DFT results

- ordered GaP0.75As0.25 in No. 160: DFT (r2SCAN) a-axis lattice constant 3.892 Å, lattice constant c 76.29 Å
- IrFe3Sc2 in No. 166, Co_Fe, site fraction 1/12: DFT (PBEsol) a-axis lattice constant 4.834 Å, lattice constant c 12.59 Å, doped-site bond distance d_avg, averaged over the 6 nearest neighbours 2.461 Å, volume change per atom -0.183 %
- TiPt2S3Se3 in Cm: r2SCAN+D3(BJ) a-axis lattice constant 13.21 Å, lattice parameter b 3.568 Å, lattice constant c 8.101 Å
- Hg3As2Cl2 in No. 2: r2SCAN+D3(BJ) a-axis lattice constant 4.386 Å, lattice parameter b 5.967 Å, lattice constant c 8.345 Å
- CrIn2ScO6 in No. 146: DFT (r2SCAN) a-axis lattice constant 5.330 Å, lattice constant c 14.17 Å
- MoAlN2 in P3m1: DFT (r2SCAN) a-axis lattice constant 2.993 Å, lattice constant c 5.733 Å
- Fe2P2O7 (ferrous pyrophosphate) in No. 12, Ge_P, site fraction 1/6: DFT (r2SCAN) (remark: doubtful: the cells may differ in a second way, such as a distortion that only some of them made, so their differences needn't come from the stated change) a-axis lattice constant 6.518 Å, lattice parameter b 8.407 Å, lattice constant c 4.577 Å, volume change per atom 1.347 %
- ordered Li5GaSe0.25S3.75 in No. 8: hybrid DFT (HSE06) a-axis lattice constant 12.53 Å, lattice parameter b 15.65 Å, lattice constant c 9.246 Å
- Ta2N (ditantalum nitride) in No. 162: DFT (r2SCAN) a-axis lattice constant 5.291 Å, lattice constant c 4.930 Å; vs expt.: a = 5.285, c = 4.919 Å
- CuMgCa in No. 129: DFT (r2SCAN) a-axis lattice constant 4.269 Å, lattice constant c 7.593 Å
- Zn4Ag3Pt in No. 123: DFT (r2SCAN) a-axis lattice constant 2.925 Å, lattice constant c 14.20 Å, ρ_calc 10.67 g cm⁻³, ⟨d_NN⟩ 2.706 Å, closest atom–atom distance 2.645 Å
- Zn2Ni9Ti in No. 123: DFT (r2SCAN) a-axis lattice constant 3.553 Å, lattice constant c 10.59 Å
- Rb3KZn2Ge2 in Pm, Sr substituting for Rb (site 3 of 3), 1 in 12: DFT (r2SCAN) a-axis lattice constant 6.809 Å, lattice parameter b 6.118 Å, lattice constant c 6.635 Å, doped-site bond distance d_avg, averaged over the 15 nearest neighbours 3.884 Å, volume change per atom -1.731 %
- LuPdSn in P31m, Sc substituting for Lu, 1 in 9: DFT (r2SCAN) a-axis lattice constant 7.478 Å, lattice constant c 3.837 Å, doped-site bond distance d_avg, averaged over the 11 nearest neighbours 3.083 Å, volume change per atom -0.802 %
- Bi4Pt3La3 in No. 220, Hf_La, 16.7% Hf substitution: DFT (PBEsol) a-axis lattice constant 10.03 Å, doped-site bond distance d_avg, averaged over the 12 nearest neighbours 3.262 Å, volume change per atom -2.118 %
- NiPd2Ge4 in No. 12: DFT (r2SCAN) a-axis lattice constant 6.672 Å, lattice parameter b 3.866 Å, lattice constant c 9.178 Å, ρ_calc 8.126 g cm⁻³, ⟨d_NN⟩ 2.481 Å, mean interatomic distance between germanium and its 6 nearest neighbouring atoms 2.585 Å